- Ge3 Si5 (Cmm2, #35), at a pressure of 4 GPa: PBE lowest optical phonon at the zone centre (negative if imaginary) 81.19 cm⁻¹
- Ga-Al compound GaAl (R3̄m, #166), (101̄0) plane strained biaxially by -3%: PBE lattice constant a 3.070 Å, density 4.605 g/cm³, mean distance to the nearest neighbour 2.815 Å, shortest distance from Ga to its first shell of neighbours 2.815 Å, longest distance from Ga to its first shell of neighbours 3.070 Å, strain normal to the (10-10) plane 5.240 %
- Cl1 N1 Sr2 (R3̄m, #166): PBE density 3.958 g/cm³, mean distance to the nearest neighbour 2.763 Å, lattice constant a 3.913 Å, lattice constant c 21.33 Å, mean distance from the Cl site to its 6 nearest neighbours 3.156 Å; vs experiment: a = 3.889, c = 20.898 Å (powder diffraction)
- PdCrO₂ (palladium chromium oxide) (C2/m, #12), +3% axial strain in the [010] direction: r2SCAN density of states within about 0.4 eV of the Fermi level 0.148 states/eV per atom, largest spin moment on one atom 2.255 μB; vs experiment: unstrained PdCrO2 (delafossite, R-3m): ordered moment = 2.2 μB (single crystal, for Cr, 2 K, single-crystal neutron diffraction)
- TaNbSe5 (Pmm2): PBE formation energy -0.4 eV/atom
- W-Mo compound WMo (Cmmm, #65): PBEsol density of states within about 0.2 eV of the Fermi level 0.534 states/eV per atom, mean Fermi velocity 7.763 10⁵ m/s
- Mg1 O3 Si1 (C2/m, #12), (001) plane strained biaxially by +1%: rigid-ion Morse (force field) volume 10 Å³/atom; vs experiment: unstrained Mg1 O3 Si1 (Pbca): volume = 10.41 Å³/atom (diffraction)
- LaBiAl₂O₆ (lanthanum bismuth aluminum oxide) (P4/mmm, #123): SevenNet-l3i5+D3(BJ) (machine-learned potential) volume 11 Å³/atom
- Ga6 In2 S3 Se5 (P3m1, #156), +0.8% axial strain in the [112̄0] direction: PBE+D3(BJ) mean electron effective mass 0.13 m_e
- In2PAs (P-4m2), +2.25% biaxial strain in the (001) plane: PBE+D3 lowest optical phonon at the zone centre (negative if imaginary) 53.08 cm⁻¹
- S3 Se2 Zn5 (I4̄m2, #119): HSE06 calculated band gap 2.9 eV
- BaSrHf₂O₆ (barium strontium hafnium oxide) (Imm2, #44), lattice parameters set to BaSrTi₂O₆ values: PBEsol mean electron effective mass 0.59 m_e
- Mn3SeO6 (R3): RPBE largest spin moment on one atom 3.824 μB
- Pt-Au compound PtAu₄ (Im3̄m, #229), lattice parameters set to PtHg₄ values: PBEsol Drude plasma energy (mean over directions) 4.572 eV, resistivity times mean free path, ρλ (mean over directions) 15.80 10⁻¹⁶ Ω m²
- IrCo₂NiSi₈ (iridium cobalt nickel silicide) (P4/mmm, #123), at a pressure of 4 GPa: PBEsol volume 13 Å³/atom
- LiNbO2 (P63/mmc), +0.5% biaxial strain in the (11-20) plane: PBEsol lattice constant a 2.901 Å, lattice constant c 10.44 Å, density 5.774 g/cm³, mean distance to the nearest neighbour 2.114 Å, shortest distance from Nb to its first shell of neighbours 2.126 Å, longest distance from Nb to its first shell of neighbours 2.132 Å; vs experiment: unstrained LiNbO2 (hexagonal, P63/mmc): a = 2.906, c = 10.447 Å (X-ray powder diffraction)
- V-Mn-Sn compound V₃Mn₃Sn₂ (Pm, #6): MACE-MPA-0 (machine-learned potential) bulk modulus 97 GPa
- hcp Ir (P6₃/mmc, #194): PET-OMat-S (machine-learned potential) bulk modulus 335 GPa; vs experiment: Ir (phase not stated): bulk modulus = 355 GPa (measurement temperature between 1 and 300 K)
- rock-salt SrS, at a pressure of 1.5 GPa: r2SCAN hole mass (harmonic mean over directions) 0.550 m_e, melting point 2919 K; vs experiment: SrS (cubic, Fm-3m) at ambient pressure: melting point = 2227 °C
- I-AuBr, +3.6% [001]/[100] shear strain: B3LYP calculated band gap 3.0 eV
- alpha-quartz GeO2 (P3121): rigid-ion Morse (force field) volume 17 Å³/atom; vs experiment: volume = 13.54 Å³/atom (298 K, diffraction)
- rock-salt PbSe: GFN1-xTB (tight binding) volume 26 Å³/atom; vs experiment: volume = 28.71 Å³/atom (diffraction)
- Ge1 Si1 V1 (I4mm, #107): PET-MAD-S 1.6 (machine-learned potential) lowest optical phonon at the zone centre (negative if imaginary) 234.0 cm⁻¹
- InAlSb₂ (indium aluminum antimonide) (P3m1, #156), +1.5% axial strain in the [112̄0] direction: r2SCAN lowest optical phonon at the zone centre (negative if imaginary) 39.65 cm⁻¹
- Fe3AlH (Pm-3m), -2.4% uniaxial strain along [110]: PBEsol volume 10 Å³/atom
- Pd-Co-Ni compound PdCoNi₆ (P4/mmm, #123): WC density of states within about 0.2 eV of the Fermi level 1.355 states/eV per atom, spin polarisation near the Fermi level -73.87 %, largest spin moment on one atom 1.803 μB
- CdZn₂O₃ (cadmium zinc oxide) (Cm, #8), -1% axial strain in the [010] direction: PBEsol longest distance from Zn to its first shell of neighbours 2.036 Å, mean transverse strain 0.372 %
- L12 MnNi₃: SevenNet-0 (machine-learned potential) (remark: without LO-TO splitting) highest zone-center phonon frequency 272 cm-1
- orthorhombic InS (Pnnm, #58), +3% [100]/[001] shear strain: HSE06@PBE calculated band gap 1.5 eV; vs experiment: unstrained InS (β, orthorhombic, Pnnm): band gap = 2.07 eV (indirect)
- Nb-Ru-Al compound NbRu₂Al (P4/mmm, #123): r2SCAN (remark: without LO-TO splitting) highest zone-center phonon frequency 377 cm-1
- MgI2 (R-3m), -1.5% biaxial strain in the (0001) plane: HSEsol calculated band gap 4.1 eV
- TiMn6Al3As3 (P-6m2): PET-OMat-S (machine-learned potential) bulk modulus 131 GPa